Q: What does DFT-r2SCAN give for Ba2H3Br (No. 164) (+3% shear strain between [11-20] and [1-100])?
A: The E_strain is 1.292 meV atom⁻¹ and the shear stress τ is 0.631 GPa.

Q: What does WC give for CoAu (No. 129)?
A: The density of electronic states g(E) within roughly 0.2 eV on either side of the Fermi level is 0.803 states/eV per atom, the mean carrier speed at the Fermi energy is 3.394 10⁵ m/s, the spin polarisation near the Fermi level is -62.49 % and the maximum local spin moment is 1.692 μB.

When KBiS2 (R-3m) is measured, the volume is 27.18 Å³/atom (293 K, diffraction).
Task: estimate the SCAN result for potassium bismuth sulfide (No. 164).
Answer: mean atomic volume 27.3 Å³/atom

Q: What does BEEF-vdW give for LiAgGa2Se4 (No. 121)?
A: The m_e* is 0.14 m0.

Task: estimate the DFT-HSE06 result for Rb2AuF5 (No. 123).
Answer: E_f -1.96 eV per atom

Task: estimate the DFT-PBEsol result for In4Se5S (Pm) (remark: without LO-TO splitting).
Answer: ω_max(Γ) 331 cm⁻¹

Q: What does MS0 give for CdZnPb2Bi4 (No. 82) (remark: doubtful: it includes the strain energy of another functional's geometry)?
A: The E_f is 0.11 eV per atom.

Q: What does r²SCAN+SOC give for Sc2Zn (No. 63)?
A: The mean atomic volume is 20.5 Å³/atom.

Q: What does LAK give for Sc2IrAg (Fm-3m)?
A: The density of electronic states g(E) within roughly 0.2 eV on either side of the Fermi level is 0.537 states/eV per atom and the mean carrier speed at the Fermi energy is 4.937 10⁵ m/s.

In the lab, Li2O (Fm-3m) shows a volume of 8.26 Å³/atom (diffraction).
Q: What does DFT-PBEsol give for antifluorite lithium oxide?
A: The mean atomic volume is 8.0 Å³/atom.

Task: estimate the DFT-r2SCAN result for PbSi3Ge4 (No. 156) (remark: metallic, and in good metals electrons carry most of the heat; the lattice part leaves out scattering by electrons, so may be too high).
Answer: lowest Γ-point phonon frequency excluding acoustic modes (imaginary reported as negative) 36.78 cm⁻¹, average κ_L at 300 K 12.90 W/mK, κ_lat ⊥ c at 300 K 17.07 W/mK and isotropic average of the lattice thermal conductivity tensor at 300 K in the absence of isotopic disorder 14.29 W/mK

Q: What does DFT-PBEsol give for TiRuNi2 (No. 123)?
A: The mean atomic volume is 12.1 Å³/atom.

Q: What does vdW-DF-C09 give for MgHfIrAl (F-43m)?
A: The calculated smallest valence-to-conduction band gap at the same k-point is 1.350 eV.

Task: estimate the DFT-r2SCAN result for RuLiZn2 (No. 123) (remark: doubtful).
Answer: mean carrier speed at the Fermi energy 5.300 10⁵ m/s

Q: What does SOGGA11 give for IrAgCuAl (No. 216) (on the lattice of IrPdCuAl) (remark: without LO-TO splitting)?
A: The ω_max(Γ) is 287 cm⁻¹.

Task: estimate the DFT-HSE06 result for BaSrCa2Sb2O (No. 107).
Answer: calculated energy gap 1.24 eV